Relaxed structures from a DFT study of interstitial Fe in LiTaO3 (R3c)

They can include metastable forms and reference structures, such as a clean host or a free molecule. Learned potentials proposed many of the starting structures, and made any amorphous part.

A periodic cell (1 Fe, 16 Li, 48 O and 16 Ta atoms, charge -2, net moment 2 μB), relaxed in DD-RSH-CAM with forces of up to 0.17 eV/Å left:
81
Lattice="5.1374 -8.8982 0 -5.1374 -8.8982 0 -5.1374 -2.9661 -9.201" pbc="T T T"
Li -5.18 -11.786 -9.157
Li -0.048 -11.786 -8.979
Ta -5.137 -5.942 -8.626
Ta -2.573 -10.43 -8.47
Ta -5.127 -14.782 -8.429
Ta -7.741 -10.375 -8.432
O -6.649 -11.698 -7.56
O -4.175 -19.544 -7.463
O -4.11 -16.106 -7.485
O -6.738 -15.043 -7.484
O -4.481 -13.288 -7.457
O -1.529 -11.649 -7.502
O -4.202 -10.603 -7.478
O -1.928 -8.861 -7.523
O -4.145 -7.245 -7.464
O -1.565 -15.073 -7.414
O -7.104 -8.871 -7.437
O -4.534 -4.568 -7.391
Li -2.459 -13.291 -6.963
Li -7.635 -13.367 -6.914
Li -0.032 -9.039 -6.859
Li -5.158 -8.932 -6.923
Ta -2.607 -16.288 -6.159
Ta -2.533 -7.477 -6.211
Ta -5.206 -11.826 -6.148
Li -4.993 -6.186 -6.104
Ta 0.157 -11.989 -6.035
O -1.377 -13.108 -5.33
O -3.075 -5.936 -5.261
O -3.162 -2.926 -5.345
O -3.557 -17.61 -5.153
O -6.154 -13.174 -5.24
O -5.757 -10.259 -5.205
O -3.563 -8.695 -5.161
O -0.91 -7.686 -5.211
O -6.069 -7.569 -5.197
O -3.285 -14.843 -5.113
O -3.666 -11.993 -5.061
O -0.609 -10.368 -5.081
Li -7.602 -10.275 -4.578
Li -2.55 -10.42 -4.546
Li -0.18 -5.936 -4.521
Fe -0.145 -13.958 -4.091
Ta -2.726 -4.344 -4.011
Ta -2.707 -13.319 -3.885
Ta -0.019 -8.946 -3.909
Ta -5.135 -8.811 -3.851
O -1.626 -17.962 -2.895
O -4.319 -13.525 -2.855
O -2.028 -11.799 -2.885
O -4.166 -10.131 -2.866
O -1.652 -9.102 -2.856
O 0.576 -7.373 -2.875
O -4.518 -7.309 -2.867
O -1.592 -5.722 -2.926
O -1.977 -2.831 -2.909
O -1.614 -14.565 -2.771
O 0.982 -10.181 -2.829
O 1.082 -13.499 -2.555
Li -5.209 -11.848 -2.552
Li -2.575 -7.314 -2.295
Li 2.483 -7.362 -2.18
Li -0.033 -11.796 -2.143
Ta 2.557 -10.394 -1.605
Ta -2.573 -10.334 -1.581
Ta -0.087 -5.962 -1.642
Ta -0.028 -14.792 -1.492
O -3.562 -11.692 -0.582
O -0.944 -10.607 -0.589
O 1.95 -8.846 -0.596
O -1.07 -7.233 -0.606
O 1.577 -6.178 -0.615
O -0.684 -4.433 -0.55
O -0.952 -1.68 -0.564
O -1.021 -16.139 -0.549
O -0.637 -13.272 -0.525
O 1.57 -11.637 -0.55
O -3.225 -8.895 -0.541
O -3.538 -6.192 -0.49
Li 2.553 -4.528 -0.056
Li 2.524 -13.385 -0.036

A periodic cell (1 Fe, 16 Li, 48 O and 16 Ta atoms, charge +4, net moment 4 μB), relaxed in DD-RSH-CAM with forces of up to 0.17 eV/Å left:
81
Lattice="5.1374 -8.8982 0 -5.1374 -8.8982 0 -5.1374 -2.9661 -9.201" pbc="T T T"
Ta -5.161 -6.048 -8.558
Ta -7.651 -10.363 -8.533
Ta -2.613 -10.35 -8.521
Ta -5.132 -14.824 -8.339
O -4.372 -4.479 -7.597
O -4.213 -19.447 -7.53
O -1.57 -15.044 -7.484
O -1.59 -11.733 -7.547
O -6.713 -11.644 -7.503
O -4.202 -10.621 -7.508
O -1.954 -8.911 -7.477
O -7.095 -8.841 -7.51
O -4.112 -7.255 -7.52
O -4.102 -16.117 -7.44
O -6.756 -15.09 -7.427
O -4.528 -13.3 -7.424
Li -5.136 -17.706 -7.036
Li -7.569 -13.393 -7.013
Li -2.63 -13.402 -6.941
Li -5.141 -8.912 -6.86
Ta 0.059 -11.981 -6.641
Ta -2.522 -16.37 -6.176
Ta -5.134 -11.787 -6.179
Ta -2.64 -7.452 -6.179
O -3.565 -17.586 -5.154
O -3.136 -14.751 -5.226
O -6.212 -13.131 -5.23
O -0.938 -13.034 -5.179
O -5.769 -10.305 -5.203
O -3.604 -8.734 -5.191
O -0.941 -7.739 -5.21
O -6.055 -7.635 -5.192
O -3.185 -5.926 -5.165
O -3.665 -3.148 -5.173
O -3.558 -12.069 -5.143
O -0.642 -10.44 -5.148
Li -5.13 -14.815 -4.853
Li -5.141 -5.966 -4.655
Li -7.686 -10.351 -4.632
Li -2.718 -10.375 -4.519
Ta -2.653 -13.41 -3.909
Fe 0.013 -11.906 -3.886
Ta -5.154 -8.884 -3.861
Ta -2.476 -4.483 -3.914
Ta -0.003 -8.756 -3.845
O -1.744 -11.818 -2.969
O 0.854 -10.363 -2.987
O -1.643 -18.058 -2.893
O -1.567 -14.597 -2.9
O -4.205 -13.545 -2.877
O 0.849 -13.375 -2.948
O -4.089 -10.166 -2.899
O -1.59 -9.105 -2.874
O -4.557 -7.345 -2.89
O 0.68 -7.344 -2.868
O -1.565 -5.755 -2.894
O -1.983 -2.936 -2.918
Li -5.117 -11.804 -2.364
Li -2.505 -16.348 -2.303
Li -2.635 -7.417 -2.304
Ta -0.037 -14.811 -1.562
Li -0.022 -11.861 -1.621
Ta -2.542 -10.371 -1.555
Ta 2.577 -10.42 -1.558
Ta 0.01 -5.931 -1.575
O -3.578 -11.698 -0.67
O 1.947 -8.861 -0.655
O -1.035 -16.106 -0.632
Li -5.141 -8.896 -0.623
O -3.167 -8.854 -0.622
O -1.001 -7.22 -0.602
O -3.516 -6.154 -0.643
O 1.61 -6.136 -0.571
O -0.657 -4.421 -0.611
O -0.951 -1.73 -0.621
O -0.584 -13.297 -0.536
O 1.533 -11.652 -0.546
O -0.961 -10.634 -0.522
Li 2.485 -13.352 -0.014
Li -2.525 -13.297 -0.017
Li 0.014 -8.943 -0.009

A periodic cell (16 Li, 48 O and 16 Ta atoms), relaxed in DD-RSH-CAM with forces of up to 0.25 eV/Å left:
80
Lattice="5.1374 -8.8982 0 -5.1374 -8.8982 0 -5.1374 -2.9661 -9.201" pbc="T T T"
Li -5.139 -11.863 -9.177
Li -0.006 -11.876 -9.187
Li -2.566 -7.42 -9.174
Ta -5.143 -14.832 -8.503
Ta -7.709 -10.386 -8.497
Ta -2.582 -10.384 -8.493
Ta -5.15 -5.94 -8.5
O -4.197 -19.511 -7.533
O -4.134 -16.113 -7.522
O -6.773 -15.064 -7.538
O -1.636 -15.064 -7.53
O -4.535 -13.294 -7.536
O -6.694 -11.668 -7.531
O -1.564 -11.665 -7.52
O -4.2 -10.602 -7.524
O -7.107 -8.853 -7.537
O -1.961 -8.848 -7.537
O -4.133 -7.226 -7.529
O -4.54 -4.403 -7.537
Li -2.576 -13.355 -6.885
Li -5.149 -8.915 -6.869
Li -0.016 -8.901 -6.882
Li -2.58 -4.453 -6.917
Ta -2.575 -16.318 -6.197
Ta -5.142 -11.871 -6.192
Ta -0.001 -11.87 -6.201
Ta -2.578 -7.418 -6.198
O -3.59 -17.601 -5.227
O -3.178 -14.779 -5.24
O -6.145 -13.157 -5.221
O -1.014 -13.152 -5.225
O -3.515 -12.087 -5.232
O -5.751 -10.335 -5.233
O -0.613 -10.335 -5.236
O -3.586 -8.71 -5.227
O -6.085 -7.651 -5.234
O -0.953 -7.649 -5.234
O -3.181 -5.885 -5.233
O -3.513 -3.195 -5.234
Li -2.579 -10.378 -4.62
Li 2.563 -10.386 -4.596
Li -5.132 -5.935 -4.588
Li -0.01 -5.928 -4.606
Ta -2.575 -13.349 -3.891
Ta -5.149 -8.903 -3.895
Ta -0.011 -8.901 -3.894
Ta -2.582 -4.453 -3.897
O -1.636 -18.029 -2.927
O -1.562 -14.633 -2.925
O -4.201 -13.576 -2.929
O 0.931 -13.579 -2.938
O -1.963 -11.818 -2.93
O -4.133 -10.186 -2.928
O 1.006 -10.181 -2.922
O -1.632 -9.125 -2.933
O -4.531 -7.368 -2.941
O 0.598 -7.362 -2.942
O -1.566 -5.735 -2.925
O -1.968 -2.921 -2.934
Li -0.008 -11.887 -2.309
Li -2.578 -7.41 -2.309
Li 2.554 -7.427 -2.295
Li -0.025 -2.969 -2.315
Ta -0.007 -14.846 -1.591
Ta -2.574 -10.381 -1.595
Ta 2.565 -10.392 -1.595
Ta -0.006 -5.935 -1.597
O -1.007 -16.132 -0.624
O -0.61 -13.306 -0.633
O -3.591 -11.663 -0.625
O 1.549 -11.674 -0.629
O -0.956 -10.614 -0.625
O 1.952 -8.854 -0.632
O -3.183 -8.85 -0.633
O -1.015 -7.22 -0.625
O -3.51 -6.155 -0.631
O 1.625 -6.168 -0.634
O -0.613 -4.401 -0.635
O -0.954 -1.711 -0.626
Li 2.555 -13.356 -0.003

A periodic cell (1 Fe, 16 Li, 48 O and 16 Ta atoms, charge +6, net moment 4 μB), relaxed in HSE06 with forces of up to 0.21 eV/Å left:
81
Lattice="5.1374 -8.8982 0 -5.1374 -8.8982 0 -5.1374 -2.9661 -9.201" pbc="T T T"
Li -10.18 -11.89 -9.195
Li -7.647 -7.45 -9.167
Ta -7.722 -10.333 -8.707
Ta -2.438 -10.327 -8.561
Ta -5.171 -14.967 -8.418
Ta -5.094 -5.936 -8.41
O -4.089 -19.556 -7.463
Li -7.681 -13.289 -7.487
O -6.609 -11.58 -7.479
O -7.136 -8.897 -7.473
O -4.183 -16.208 -7.362
O -6.805 -15.061 -7.425
O -1.624 -15.092 -7.42
O -4.548 -13.361 -7.412
O -1.543 -11.647 -7.42
O -1.957 -8.88 -7.425
O -4.134 -7.254 -7.42
O -4.473 -4.426 -7.404
O -4.224 -10.484 -7.285
Li -5.127 -17.895 -6.99
Li -5.227 -8.804 -7.038
Li -2.563 -13.34 -6.83
Li -7.643 -10.38 -6.28
Ta -2.516 -16.292 -6.181
Ta -5.187 -12.07 -6.176
Ta -0.051 -11.839 -6.194
Ta -2.578 -7.422 -6.194
O -0.986 -13.14 -5.162
O -3.544 -12.071 -5.18
O -0.578 -10.308 -5.182
O -3.578 -8.799 -5.163
O -6.07 -7.708 -5.162
O -3.179 -14.833 -5.147
O -6.178 -13.228 -5.106
O -0.929 -7.627 -5.149
O -3.266 -5.933 -5.104
O -3.355 -17.903 -5.016
O -6.141 -10.425 -4.978
O -3.37 -2.883 -5
Li -0.106 -14.861 -4.684
Li -2.518 -10.452 -4.624
Li 0.049 -5.951 -4.525
Fe 2.565 -10.404 -4.018
Ta -2.589 -13.335 -3.883
Ta -5.014 -8.903 -3.888
Ta -0.09 -8.822 -3.888
Ta -2.618 -4.601 -3.9
O -1.722 -18.124 -2.871
O -1.572 -14.659 -2.885
O -4.199 -13.564 -2.868
O 0.896 -13.536 -2.859
O -1.931 -11.827 -2.89
O -4.144 -10.235 -2.854
O 1.116 -10.224 -2.873
O 0.631 -7.355 -2.91
O -2.017 -2.822 -2.871
O -1.584 -9.146 -2.835
O -4.552 -7.426 -2.847
O -1.589 -5.712 -2.825
Li -2.603 -16.281 -2.562
Li -0.023 -11.861 -2.353
Li -2.558 -7.446 -2.368
Li 0.01 -2.968 -2.285
Ta -0.04 -14.779 -1.645
Ta -2.553 -10.47 -1.567
Ta 0.039 -5.891 -1.554
Ta 2.536 -10.377 -1.251
O -0.988 -16.184 -0.573
O -3.164 -8.898 -0.586
O -0.972 -7.251 -0.622
O -3.508 -6.128 -0.642
O -0.603 -4.388 -0.554
O -0.661 -13.368 -0.514
O 1.584 -11.762 -0.457
O -3.583 -11.693 -0.524
O -0.948 -10.683 -0.529
O 1.638 -6.163 -0.527
O -0.933 -1.649 -0.458
O 1.82 -8.887 -0.382
Li -2.61 -13.344 -0.086
Li -0.136 -8.97 -0.066

A periodic cell (1 Fe, 16 Li, 48 O and 16 Ta atoms, charge +5, net moment 3 μB), relaxed in HSE06:
81
Lattice="5.1374 -8.8982 0 -5.1374 -8.8982 0 -5.1374 -2.9661 -9.201" pbc="T T T"
Li -5.121 -3.035 -9.08
Li -5.039 -11.904 -8.681
Ta -7.661 -10.487 -8.451
Ta -5.172 -6.024 -8.474
Ta -2.579 -10.429 -8.438
Ta -5.145 -14.898 -8.287
O -4.165 -19.622 -7.526
O -4.176 -16.255 -7.465
O -1.674 -15.152 -7.51
O -6.815 -15.063 -7.485
O -1.551 -11.747 -7.527
O -7.064 -8.942 -7.482
O -1.969 -8.892 -7.5
O -4.164 -7.322 -7.477
O -4.53 -4.499 -7.517
O -4.475 -13.38 -7.426
O -6.634 -11.757 -7.448
O -4.178 -10.69 -7.408
Li -5.168 -17.976 -7.089
Li -5.142 -9.002 -7.021
Li -2.501 -13.411 -6.929
Li -2.605 -4.453 -6.904
Ta -2.543 -16.436 -6.19
Ta 0.008 -11.983 -6.196
Ta -2.681 -7.44 -6.189
Ta -5.096 -11.907 -6.048
O -0.647 -10.394 -5.282
O -3.55 -17.734 -5.164
O -3.178 -14.891 -5.164
O -1.025 -13.256 -5.224
O -3.576 -8.779 -5.164
O -6.07 -7.705 -5.175
O -0.959 -7.632 -5.211
O -3.5 -3.273 -5.219
O -6.134 -13.236 -5.117
O -3.486 -12.124 -5.071
O -5.779 -10.4 -5.129
O -3.241 -5.951 -5.14
Li -7.717 -10.502 -4.762
Li -2.552 -10.439 -4.749
Li -5.167 -5.98 -4.653
Li 0.009 -5.972 -4.524
Ta -0.11 -8.902 -4.117
Ta -2.546 -13.539 -3.914
Ta -5.142 -8.936 -3.92
Ta -2.521 -4.481 -3.889
O -1.661 -18.038 -2.869
O -1.51 -14.747 -2.895
O -4.155 -13.695 -2.884
O -4.137 -10.297 -2.907
O -1.598 -9.227 -2.899
O 0.568 -7.564 -2.863
O -4.472 -7.404 -2.902
O -1.599 -5.791 -2.861
O -1.972 -2.954 -2.889
O 0.827 -13.351 -2.792
O -1.635 -11.956 -2.783
O 0.798 -10.496 -2.772
Li -2.516 -7.483 -2.319
Li 2.502 -7.433 -2.313
Li -0.019 -3.133 -2.305
Fe 0.008 -11.924 -1.952
Ta 0.037 -15.019 -1.578
Ta -2.703 -10.442 -1.633
Ta 2.654 -10.354 -1.614
Li -0.066 -8.934 -1.559
Ta 0.004 -6.014 -1.558
O -0.585 -13.241 -0.707
O 1.425 -11.798 -0.719
O -0.828 -10.724 -0.714
O -0.993 -16.179 -0.561
O -3.593 -11.774 -0.617
O -3.141 -8.975 -0.581
O 1.82 -8.953 -0.598
O -0.945 -7.405 -0.594
O -3.483 -6.243 -0.595
O 1.633 -6.245 -0.593
O -0.627 -4.489 -0.605
O -0.992 -1.768 -0.558
Li -2.568 -4.564 -0.061
Li 2.521 -4.526 -0.064

A periodic cell (1 Fe, 16 Li, 48 O and 16 Ta atoms, charge +1, net moment 3 μB), relaxed in HSE06 with forces of up to 0.14 eV/Å left:
81
Lattice="5.1374 -8.8982 0 -5.1374 -8.8982 0 -5.1374 -2.9661 -9.201" pbc="T T T"
Li -7.714 -7.505 -9.178
Li -2.569 -7.517 -9.16
Li -5.102 -3.034 -9.197
Li -5.129 -11.94 -8.669
Ta -7.713 -10.51 -8.495
Ta -2.587 -10.467 -8.46
Ta -5.12 -6.007 -8.496
Ta -5.143 -14.855 -8.428
O -4.197 -19.584 -7.51
O -4.115 -16.198 -7.515
O -6.779 -15.11 -7.496
O -1.614 -15.117 -7.517
O -1.568 -11.773 -7.516
O -4.198 -10.684 -7.451
O -7.058 -8.925 -7.537
O -1.959 -8.93 -7.512
O -4.136 -7.319 -7.498
O -4.494 -4.479 -7.521
O -4.499 -13.367 -7.423
O -6.684 -11.741 -7.444
Li -5.135 -17.867 -7.08
Li -2.565 -13.43 -6.885
Li -5.154 -8.992 -6.88
Li -2.559 -4.513 -6.868
Ta -2.523 -16.413 -6.239
Ta 0.002 -11.981 -6.194
Ta -2.612 -7.487 -6.18
Ta -5.143 -11.936 -6.062
O -3.547 -17.725 -5.239
O -3.203 -14.885 -5.232
O -1.01 -13.278 -5.228
O -3.504 -12.157 -5.167
O -0.657 -10.43 -5.237
O -3.569 -8.789 -5.182
O -6.067 -7.708 -5.206
O -0.929 -7.68 -5.234
O -3.2 -5.96 -5.198
O -3.517 -3.264 -5.198
O -6.152 -13.253 -5.149
O -5.777 -10.401 -5.148
Li -2.585 -10.487 -4.577
Li -5.135 -6.019 -4.57
Li -0.006 -5.998 -4.581
Li -2.561 -1.578 -4.579
Ta 0.001 -8.967 -4.063
Ta -2.578 -13.519 -3.92
Ta -5.136 -8.953 -3.844
Ta -2.595 -4.533 -3.847
O -2.01 -11.908 -2.997
O -1.643 -18.064 -2.875
O -1.566 -14.759 -2.89
O -4.21 -13.689 -2.923
O 0.898 -13.618 -2.898
O -4.136 -10.24 -2.876
O 0.968 -10.226 -2.878
O -1.56 -9.21 -2.888
O 0.585 -7.5 -2.889
O -4.501 -7.418 -2.895
O -1.599 -5.826 -2.865
O -1.962 -2.977 -2.904
Li -2.574 -7.525 -2.282
Li 2.548 -7.484 -2.292
Li 0.021 -3.053 -2.311
Fe -0.218 -11.877 -2.082
Ta -0.001 -14.924 -1.55
Ta -2.54 -10.495 -1.606
Ta 2.596 -10.452 -1.573
Ta 0 -6.006 -1.575
Li 0 -8.933 -1.531
O -1.009 -16.217 -0.587
O -0.653 -13.373 -0.571
O -3.537 -11.788 -0.597
O 1.566 -11.761 -0.608
O -3.164 -8.908 -0.599
O 1.848 -8.939 -0.602
O -0.938 -7.385 -0.601
O -3.503 -6.219 -0.591
O 1.632 -6.232 -0.602
O -0.622 -4.473 -0.616
O -0.927 -1.761 -0.598
O -0.856 -10.503 -0.492

A periodic cell (1 Fe, 16 Li, 48 O and 16 Ta atoms, charge -1, net moment 1 μB), relaxed in HSE06 with forces of up to 0.14 eV/Å left:
81
Lattice="5.1374 -8.8982 0 -5.1374 -8.8982 0 -5.1374 -2.9661 -9.201" pbc="T T T"
Li -5.173 -11.828 -9.172
Li -0.032 -11.83 -9.014
Ta -5.149 -5.943 -8.579
Ta -2.584 -10.429 -8.451
Ta -5.133 -14.799 -8.443
Ta -7.742 -10.391 -8.438
O -6.656 -11.717 -7.562
O -4.196 -19.527 -7.462
O -4.134 -16.135 -7.493
O -6.765 -15.04 -7.517
O -4.475 -13.293 -7.485
O -1.54 -11.636 -7.472
O -4.221 -10.585 -7.488
O -7.099 -8.874 -7.454
O -1.93 -8.842 -7.532
O -1.604 -15.059 -7.432
O -4.175 -7.232 -7.437
O -4.548 -4.534 -7.391
Li -7.677 -13.367 -6.903
Li -2.501 -13.301 -6.948
Li -0.013 -8.988 -6.874
Li -5.172 -8.914 -6.892
Ta -2.612 -16.308 -6.163
Ta -5.196 -11.839 -6.158
Ta -2.533 -7.467 -6.206
Ta 0.128 -11.945 -6.038
Li -5.03 -6.124 -5.954
O -1.287 -13.186 -5.353
O -3.172 -3.006 -5.377
O -3.087 -5.889 -5.287
O -3.572 -17.629 -5.168
O -6.101 -13.189 -5.207
O -5.76 -10.287 -5.204
O -3.564 -8.694 -5.162
O -0.915 -7.658 -5.21
O -6.078 -7.598 -5.208
O -3.296 -14.837 -5.129
O -3.591 -12.015 -5.138
O -0.632 -10.36 -5.092
Li -7.629 -10.308 -4.587
Li -2.571 -10.402 -4.543
Li -0.112 -5.962 -4.512
Fe -0.142 -13.592 -3.97
Ta -2.645 -4.379 -3.983
Ta -2.717 -13.327 -3.903
Ta -0.029 -8.935 -3.895
Ta -5.145 -8.821 -3.85
O -1.653 -17.961 -2.901
O -4.29 -13.523 -2.861
O -2.044 -11.794 -2.903
O -4.184 -10.161 -2.869
O -1.669 -9.091 -2.865
O 0.596 -7.377 -2.876
O -1.572 -5.721 -2.938
O -1.956 -2.863 -2.923
O -1.579 -14.563 -2.824
O 0.985 -10.195 -2.848
O -4.507 -7.347 -2.84
O 1.112 -13.547 -2.621
Li -5.195 -11.843 -2.401
Li -2.564 -7.341 -2.282
Li 2.494 -7.401 -2.211
Li -0.058 -11.752 -2.114
Ta 2.558 -10.386 -1.602
Ta -2.595 -10.346 -1.582
Ta -0.056 -5.959 -1.606
Ta -0.034 -14.85 -1.498
O -1.015 -16.166 -0.557
O -0.632 -13.291 -0.567
O -3.574 -11.7 -0.578
O 1.569 -11.663 -0.575
O -0.943 -10.604 -0.609
O 1.939 -8.848 -0.596
O -1.065 -7.241 -0.614
O 1.594 -6.153 -0.61
O -0.69 -4.427 -0.566
O -0.944 -1.679 -0.581
O -3.248 -8.886 -0.547
O -3.537 -6.173 -0.509
Li 2.534 -13.379 -0.006
Li 2.572 -4.492 -0.025

A periodic cell (1 Fe, 16 Li, 48 O and 16 Ta atoms, charge -2, net moment 2 μB), relaxed in HSE06 with forces of up to 0.15 eV/Å left:
81
Lattice="5.1374 -8.8982 0 -5.1374 -8.8982 0 -5.1374 -2.9661 -9.201" pbc="T T T"
Li -5.167 -11.811 -9.159
Li -0.028 -11.805 -8.999
Ta -5.144 -5.94 -8.602
Ta -2.584 -10.436 -8.473
Ta -5.126 -14.792 -8.439
Ta -7.734 -10.391 -8.436
O -6.66 -11.724 -7.563
O -4.187 -19.535 -7.46
O -4.125 -16.133 -7.486
O -6.755 -15.034 -7.5
O -4.466 -13.294 -7.456
O -1.525 -11.646 -7.495
O -4.216 -10.59 -7.483
O -1.915 -8.854 -7.543
O -4.162 -7.247 -7.459
O -1.589 -15.056 -7.416
O -7.095 -8.87 -7.448
O -4.53 -4.544 -7.393
Li -2.494 -13.297 -6.989
Li -7.634 -13.369 -6.935
Li -0.017 -9.018 -6.864
Li -5.164 -8.926 -6.922
Ta -2.602 -16.297 -6.159
Ta -2.527 -7.488 -6.218
Ta -5.195 -11.834 -6.138
Ta 0.144 -11.978 -6.03
Li -4.967 -6.152 -6.007
O -1.396 -13.096 -5.358
O -3.167 -2.929 -5.35
O -3.034 -5.941 -5.257
O -6.14 -13.181 -5.224
O -5.772 -10.265 -5.204
O -3.558 -8.71 -5.161
O -0.888 -7.695 -5.227
O -6.066 -7.578 -5.201
O -3.547 -17.628 -5.15
O -3.308 -14.846 -5.116
O -3.655 -11.98 -5.059
O -0.618 -10.376 -5.096
Li -2.56 -10.405 -4.543
Li -7.609 -10.276 -4.548
Li -0.156 -5.939 -4.519
Fe -0.161 -13.698 -4.079
Ta -2.729 -4.367 -4.023
Ta -2.694 -13.336 -3.893
Ta -0.018 -8.941 -3.904
Ta -5.135 -8.811 -3.85
O -1.641 -17.948 -2.894
O -4.309 -13.53 -2.857
O -2.038 -11.805 -2.87
O -4.181 -10.152 -2.858
O -1.668 -9.1 -2.87
O 0.586 -7.388 -2.871
O -4.493 -7.327 -2.851
O -1.594 -5.727 -2.915
O -1.967 -2.833 -2.909
O -1.61 -14.598 -2.789
O 0.98 -10.201 -2.835
O 1.073 -13.487 -2.568
Li -5.204 -11.848 -2.533
Li -2.565 -7.336 -2.28
Li -0.058 -11.815 -2.174
Li 2.49 -7.387 -2.186
Ta 2.564 -10.404 -1.61
Ta -2.578 -10.344 -1.58
Ta -0.085 -5.951 -1.634
Ta -0.029 -14.818 -1.504
O -1.008 -16.158 -0.565
O -3.558 -11.703 -0.568
O -0.934 -10.594 -0.593
O 1.933 -8.838 -0.602
O -1.064 -7.246 -0.601
O 1.587 -6.156 -0.61
O -0.699 -4.425 -0.552
O -0.938 -1.663 -0.56
O -0.645 -13.285 -0.533
O 1.586 -11.653 -0.539
O -3.244 -8.889 -0.544
O -3.541 -6.183 -0.503
Li 2.521 -13.384 -0.017
Li 2.553 -4.507 -0.033

A periodic cell (1 Fe, 16 Li, 48 O and 16 Ta atoms, charge +5, atomic moments summing to 2.9 μB), relaxed in r2SCAN with forces of up to 0.17 eV/Å left:
81
Lattice="5.1374 -8.8982 0 -5.1374 -8.8982 0 -5.1374 -2.9661 -9.201" pbc="T T T"
Li -5.122 -3.033 -9.066
Li -5.047 -11.903 -8.681
Ta -7.663 -10.488 -8.452
Ta -5.169 -6.021 -8.474
Ta -2.58 -10.432 -8.44
Ta -5.145 -14.895 -8.294
O -4.176 -19.611 -7.524
O -4.176 -16.267 -7.47
O -6.827 -15.056 -7.49
O -1.682 -15.139 -7.511
O -1.553 -11.764 -7.528
O -7.05 -8.937 -7.49
O -1.958 -8.892 -7.501
O -4.167 -7.335 -7.483
O -4.513 -4.493 -7.519
O -4.465 -13.376 -7.424
O -6.641 -11.77 -7.448
O -4.188 -10.682 -7.412
Li -5.169 -17.97 -7.079
Li -5.142 -8.999 -6.997
Li -2.504 -13.411 -6.917
Li -2.601 -4.453 -6.894
Ta -2.543 -16.437 -6.197
Ta 0.009 -11.982 -6.195
Ta -2.677 -7.441 -6.193
Ta -5.096 -11.906 -6.05
O -0.661 -10.395 -5.283
O -3.547 -17.748 -5.173
O -3.197 -14.892 -5.169
O -1.022 -13.27 -5.225
O -3.575 -8.789 -5.166
O -6.065 -7.697 -5.178
O -0.95 -7.619 -5.217
O -3.49 -3.264 -5.218
O -6.127 -13.252 -5.123
O -3.475 -12.114 -5.072
O -5.788 -10.396 -5.133
O -3.255 -5.949 -5.143
Li -7.711 -10.5 -4.744
Li -2.555 -10.432 -4.735
Li -5.174 -5.99 -4.652
Li 0.007 -5.973 -4.516
Ta -0.102 -8.901 -4.12
Ta -2.555 -13.541 -3.923
Ta -5.141 -8.934 -3.913
Ta -2.517 -4.491 -3.896
O -1.669 -18.031 -2.874
O -1.513 -14.752 -2.893
O -4.17 -13.685 -2.885
O -4.138 -10.309 -2.91
O -1.604 -9.226 -2.902
O 0.581 -7.556 -2.866
O -4.459 -7.399 -2.906
O -1.6 -5.811 -2.861
O -1.966 -2.955 -2.89
O 0.829 -13.36 -2.807
O -1.638 -11.955 -2.803
O 0.804 -10.489 -2.797
Li -2.52 -7.488 -2.309
Li 2.506 -7.433 -2.305
Li -0.019 -3.124 -2.297
Fe 0.011 -11.927 -1.971
Ta 0.033 -15.019 -1.572
Ta -2.697 -10.441 -1.626
Ta 2.657 -10.359 -1.605
Ta 0.001 -6.012 -1.557
Li -0.064 -8.935 -1.549
O -0.594 -13.255 -0.702
O 1.441 -11.791 -0.704
O -0.829 -10.707 -0.712
O -0.992 -16.2 -0.56
O -3.587 -11.789 -0.618
O -3.163 -8.969 -0.58
O 1.803 -8.947 -0.6
O -0.943 -7.421 -0.595
O -3.472 -6.233 -0.596
O 1.644 -6.236 -0.597
O -0.645 -4.481 -0.607
O -0.971 -1.755 -0.557
Li -2.569 -4.556 -0.052
Li 2.532 -4.528 -0.055

A periodic cell (1 Fe, 16 Li, 48 O and 16 Ta atoms, charge +6, net moment 2 μB), relaxed in DD-RSH-CAM with forces of up to 0.11 eV/Å left:
81
Lattice="5.1374 -8.8982 0 -5.1374 -8.8982 0 -5.1374 -2.9661 -9.201" pbc="T T T"
Li -10.184 -11.902 -9.195
Li -7.645 -7.456 -9.163
Ta -7.721 -10.332 -8.705
Ta -2.416 -10.314 -8.549
Ta -5.176 -14.95 -8.423
Ta -5.129 -5.936 -8.425
Li -7.701 -13.27 -7.476
O -6.608 -11.564 -7.466
O -7.149 -8.893 -7.488
O -4.063 -19.561 -7.441
O -4.179 -16.179 -7.371
O -6.807 -15.051 -7.43
O -1.616 -15.112 -7.422
O -4.589 -13.356 -7.4
O -1.524 -11.605 -7.41
O -1.922 -8.866 -7.44
O -4.123 -7.24 -7.447
O -4.501 -4.424 -7.435
O -4.208 -10.461 -7.268
Li -5.242 -8.778 -7.091
Li -5.079 -17.892 -6.988
Li -2.568 -13.33 -6.821
Li -7.613 -10.37 -6.314
Ta -2.553 -7.434 -6.255
Ta -2.547 -16.307 -6.172
Ta -0.026 -11.862 -6.184
Ta -5.202 -12.047 -6.148
O -1.002 -13.135 -5.168
O -3.549 -12.09 -5.182
O -3.524 -8.818 -5.187
O -6.07 -7.743 -5.18
O -3.401 -17.813 -5.059
O -3.152 -14.832 -5.14
O -6.184 -13.243 -5.108
O -0.524 -10.333 -5.138
O -0.951 -7.631 -5.144
O -3.306 -6.006 -5.119
O -3.41 -3.036 -5.042
O -6.054 -10.454 -4.938
Li -0.156 -14.887 -4.707
Li -2.47 -10.483 -4.626
Li 0.063 -5.95 -4.524
Fe 2.484 -10.443 -4.102
Ta -4.952 -8.912 -3.977
Ta -2.643 -4.694 -3.973
Ta -2.587 -13.326 -3.888
Ta -0.095 -8.806 -3.884
O -1.55 -14.622 -2.885
O -4.181 -13.579 -2.861
O -1.952 -11.814 -2.898
O -4.574 -7.43 -2.882
O 0.622 -7.339 -2.91
O 0.939 -13.538 -2.844
O -4.151 -10.204 -2.846
O 1.143 -10.14 -2.771
O -1.585 -9.15 -2.837
O -1.587 -5.734 -2.849
O -1.916 -2.934 -2.774
O -1.682 -18.018 -2.708
Li -2.618 -16.178 -2.549
Li -0.037 -11.853 -2.377
Li -2.568 -7.459 -2.352
Li -5.053 -11.874 -2.257
Ta -0.024 -14.784 -1.655
Ta -2.561 -10.458 -1.571
Ta 0.026 -5.892 -1.562
Ta 2.451 -10.327 -1.186
O -0.996 -16.178 -0.582
O -3.155 -8.899 -0.577
O -0.983 -7.242 -0.622
O -3.516 -6.149 -0.642
O -0.601 -4.397 -0.559
O -0.64 -13.373 -0.517
O 1.577 -11.764 -0.451
O -3.61 -11.672 -0.549
O -0.964 -10.691 -0.532
O 1.627 -6.185 -0.532
O -0.989 -1.639 -0.455
O 1.778 -8.886 -0.267
Li -2.623 -13.337 -0.151
Li -0.178 -8.965 -0.048
